DFT results

Fe3Rh4Ir (Pmma)
functional: r2SCAN meta-GGA
enthalpy of formation: -0.11 eV/atom

Zr4RuN2 (Cmcm)
functional: r2SCAN meta-GGA
enthalpy of formation: -1.30 eV/atom

CuAu (No. 12)
functional: r2SCAN meta-GGA
enthalpy of formation: -0.04 eV/atom
experiment: CuAu (P4/mmm): formation enthalpy = -18 kJ/mol (at 320 K, by liquid tin solution calorimetry)

CrMn$_2$Ru (No. 225)
functional: r2SCAN meta-GGA
enthalpy of formation: -0.15 eV/atom

Zr2FeZn (P4/mmm)
functional: r2SCAN meta-GGA
enthalpy of formation: -0.18 eV/atom

SrMg$_2$Zn$_2$In$_2$ (No. 166)
functional: r2SCAN meta-GGA
enthalpy of formation: -0.27 eV/atom

C$_{22}$H$_{32}$N$_8$O$_{10}$PtS$_4$ (No. 2)
functional: r²SCAN+rVV10
enthalpy of formation: -0.34 eV/atom

YPd$_4$Al (No. 65)
functional: r2SCAN meta-GGA
enthalpy of formation: -0.85 eV/atom

K$_2$PoTeO$_6$ (No. 225)
functional: r2SCAN meta-GGA
enthalpy of formation: -1.42 eV/atom

BeIn$_2$S$_4$ (No. 121)
functional: r2SCAN meta-GGA
enthalpy of formation: -0.88 eV/atom

Fr$_5$HI$_4$ (No. 79)
functional: r²SCAN+rVV10
enthalpy of formation: -1.37 eV/atom

trigonal Th2AsBr2 (No. 164)
functional: r²SCAN+rVV10
enthalpy of formation: -1.65 eV/atom

NiIrAs6 (C2/m)
functional: r2SCAN meta-GGA
enthalpy of formation: -0.31 eV/atom

Ti$_2$Ni$_3$Pd$_3$ (No. 47)
functional: r2SCAN meta-GGA
enthalpy of formation: -0.50 eV/atom

Na$_2$Po$_5$ (No. 12)
functional: r²SCAN+rVV10
enthalpy of formation: -0.35 eV/atom

HoY4N5 (I4/mmm)
functional: r2SCAN meta-GGA
enthalpy of formation: -1.98 eV/atom

CaSc2In9 (P4/mmm)
functional: r2SCAN meta-GGA
enthalpy of formation: -0.40 eV/atom

Zr$_4$Pt$_2$O (No. 139)
functional: r2SCAN meta-GGA
enthalpy of formation: -1.46 eV/atom

C22H12S4 (C2/c)
functional: r²SCAN+rVV10
enthalpy of formation: 0.08 eV/atom

Y5Ru2Pt (I4/mcm)
functional: r2SCAN meta-GGA
enthalpy of formation: -0.56 eV/atom

Fe$_{11}$Ga$_{13}$O$_{32}$ (No. 2)
functional: r²SCAN+U
enthalpy of formation: -1.91 eV/atom

La$_8$As$_3$NSe$_4$ (No. 166)
functional: r²SCAN+rVV10
enthalpy of formation: -2.01 eV/atom

Ca$_3$MgZn (No. 221)
functional: r2SCAN meta-GGA
enthalpy of formation: -0.07 eV/atom

Nd3TaO7 (C2221)
functional: r2SCAN meta-GGA
enthalpy of formation: -3.58 eV/atom

C6H7N3OS (P-1)
functional: r²SCAN+rVV10
enthalpy of formation: -0.14 eV/atom

CoRh$_4$Pt (No. 123)
functional: r2SCAN meta-GGA
enthalpy of formation: 0.01 eV/atom

ZrAgAl (No. 62)
functional: r2SCAN meta-GGA
enthalpy of formation: -0.31 eV/atom

Cs$_2$Mg$_2$Te$_2$Se (No. 12)
functional: r²SCAN+rVV10
enthalpy of formation: -1.33 eV/atom

LaPd2Si (Cmcm)
functional: r2SCAN meta-GGA
enthalpy of formation: -0.88 eV/atom

La2NiRhBi4 (P-4m2)
functional: r²SCAN+rVV10
enthalpy of formation: -0.67 eV/atom

Ag$_3$InCl$_6$ (No. 14)
functional: r2SCAN meta-GGA
enthalpy of formation: -0.93 eV/atom

C12H20CoN6O8S2 (C2/m)
functional: r²SCAN+rVV10
enthalpy of formation: -0.30 eV/atom